Calculated properties

Zr2CN [P4/mmm]; PBE; mean density of states in a window of roughly ±0.2 eV centred on E_F 0.251 states/eV per atom; average Fermi velocity 8.025 10⁵ m/s
NiAuSn8 [C222], +1% biaxial strain in the (001) plane; PBEsol; mean density of states in a window of roughly ±0.2 eV centred on E_F 0.409 states/eV per atom; ⟨σ_∥⟩ (tension positive) 1.253 GPa
PtPdGeSi [Pmc21]; r²SCAN; mean density of states in a window of roughly ±0.2 eV centred on E_F 0.246 states/eV per atom
Mo1 S4 Ta1 [P-6m2], +1.5% biaxial strain in the (0001) plane; LDA; mean density of states in a window of roughly ±0.2 eV centred on E_F 0.398 states/eV per atom; E_strained − E_unstrained 6.950 meV atom⁻¹; ⟨σ_∥⟩ (tension positive) 4.155 GPa
Ge1 Si1 V1 [F222]; PBE; mean density of states in a window of roughly ±0.2 eV centred on E_F 0.620 states/eV per atom
C2 Si1 W1 [P6₃mc], on the lattice of TiSiC2; PBE; mean density of states in a window of roughly ±0.2 eV centred on E_F 0.311 states/eV per atom
Mo1 Se8 Ti1 Zr2, 2D slab; LDA (remark: doubtful); mean density of states in a window of roughly ±0.2 eV centred on E_F 0.492 states/eV per atom
In1 O6 Sr2 V1 [P4/mmm]; TPSS; mean density of states in a window of roughly ±0.2 eV centred on E_F 0.081 states/eV per atom
C1 Sn1 Tl1 V1 [P3m1]; PBEsol; mean density of states in a window of roughly ±0.2 eV centred on E_F 0.631 states/eV per atom; average Fermi velocity 2.464 10⁵ m/s
HfTiSi4 [Amm2]; PW91; mean density of states in a window of roughly ±0.2 eV centred on E_F 0.239 states/eV per atom
gamma-molybdenum monocarbide; WC; mean density of states in a window of roughly ±0.2 eV centred on E_F 0.216 states/eV per atom; average Fermi velocity 5.527 10⁵ m/s
Ag2 Br1 P1 Pb1 [Cmmm]; PBE; mean density of states in a window of roughly ±0.2 eV centred on E_F 0.314 states/eV per atom
2H-elemental silver, +1.5% biaxial strain in the (11-20) plane, other dimensions held; r2SCAN+D3(BJ); mean density of states in a window of roughly ±0.2 eV centred on E_F 0.278 states/eV per atom; average Fermi velocity 13.89 10⁵ m/s
CeC [Fm-3m], on the lattice of CeN; PBE+D3; mean density of states in a window of roughly ±0.2 eV centred on E_F 0.868 states/eV per atom
As1 Mn1 Te3 [C2/m]; r2SCAN+rVV10; mean density of states in a window of roughly ±0.2 eV centred on E_F 0.303 states/eV per atom; maximum atom-resolved spin moment 3.384 Bohr magnetons
Sc1 Y1 [P-6m2]; PBEsol+SOC; mean density of states in a window of roughly ±0.2 eV centred on E_F 1.958 states/eV per atom; average Fermi velocity 2.357 10⁵ m/s
Mo1 Ni1 P2 [P6₃/mmc]; PBE; mean density of states in a window of roughly ±0.2 eV centred on E_F 0.309 states/eV per atom
Nb1 S1 Se1, 2D slab, +1% biaxial strain in its plane; r²SCAN; mean density of states in a window of roughly ±0.2 eV centred on E_F 0.951 states/eV per atom
lanthanum orthoferrite [Pm-3m]; PBEsol; mean density of states in a window of roughly ±0.2 eV centred on E_F 0.446 states/eV per atom; DOS spin polarization near E_F -57.82 %; maximum atom-resolved spin moment 2.370 Bohr magnetons; vs observed: LaFeO3 (orthorhombic perovskite, Pnma): ordered moment = 4.6 μB (for Fe)
aluminium antimonide [P6₃/mmc]; TPSS; mean density of states in a window of roughly ±0.2 eV centred on E_F 0.392 states/eV per atom; average Fermi velocity 7.301 10⁵ m/s; energy relative to zinc blende 167.8 meV atom⁻¹
NiAs-type titanium(II) telluride [P6₃/mmc]; PBE; mean density of states in a window of roughly ±0.2 eV centred on E_F 0.723 states/eV per atom; average Fermi velocity 2.050 10⁵ m/s
InCuNiSn [Pmn21], on the lattice of AgCuNiSn; PBE; mean density of states in a window of roughly ±0.2 eV centred on E_F 0.375 states/eV per atom
Se4 Sn1 Zr1, 2D slab, +2.4% uniaxial strain in its plane, at right angles to a shortest lattice vector; PBE; mean density of states in a window of roughly ±0.2 eV centred on E_F 0.199 states/eV per atom; E_strained − E_unstrained 2.711 meV atom⁻¹; uniaxial stress (tension positive) 0.914 N/m
MnP-type CrP [Pnma]; rSCAN; mean density of states in a window of roughly ±0.2 eV centred on E_F 0.735 states/eV per atom
carborundum [R3m], at 9 GPa; PBE; mean density of states in a window of roughly ±0.2 eV centred on E_F 0.141 states/eV per atom
cubic ReO3 [Pm-3m], at 5 GPa; AM05 (remark: doubtful); mean density of states in a window of roughly ±0.2 eV centred on E_F 0.213 states/eV per atom
RuPdNi2Ge4 [Pm]; LDA (remark: doubtful: the average over energy may be far from the value at the Fermi level itself, and can even change the other way); mean density of states in a window of roughly ±0.2 eV centred on E_F 0.326 states/eV per atom
B1 Si2 V1 [R3m]; revTPSS; mean density of states in a window of roughly ±0.2 eV centred on E_F 0.445 states/eV per atom; average Fermi velocity 4.714 10⁵ m/s
Ti3PtGe4 [Pm]; PBE; mean density of states in a window of roughly ±0.2 eV centred on E_F 0.525 states/eV per atom
ferrous sulfide [P6₃/mmc]; LDA (VWN); mean density of states in a window of roughly ±0.2 eV centred on E_F 1.104 states/eV per atom; average Fermi velocity 2.534 10⁵ m/s
As2 Mn2 Sr1 [P-3m1]; PBEsol (remark: doubtful); mean density of states in a window of roughly ±0.2 eV centred on E_F 0.263 states/eV per atom
C4 Ti1 Zr3 [Pm-3m], on the lattice of HfZr3C4; r²SCAN (remark: doubtful); mean density of states in a window of roughly ±0.2 eV centred on E_F 0.114 states/eV per atom